In the lab, H2CdO2 (P-3m1) shows a band gap of 4.45 eV (nanostructure, 40 nm, optical absorption). Within hybrid DFT (HSE06), monoclinic H2CdO2 is found to have a computed band-gap energy of 3.43 eV. NbMo5 [P4/mmm] was studied in DFT (r2SCAN), where its computed band-gap energy equals 0.00 eV. Within OFR2, Na3YO3 [Pm-3m] (on the lattice of Na3LaO3) is found to have a computed band-gap energy of 1.53 eV. Within hybrid DFT (HSE06), LiCdPTe4 [I-4] (-0.8% uniaxial strain along [110]) is found to have a computed band-gap energy of 1.44 eV.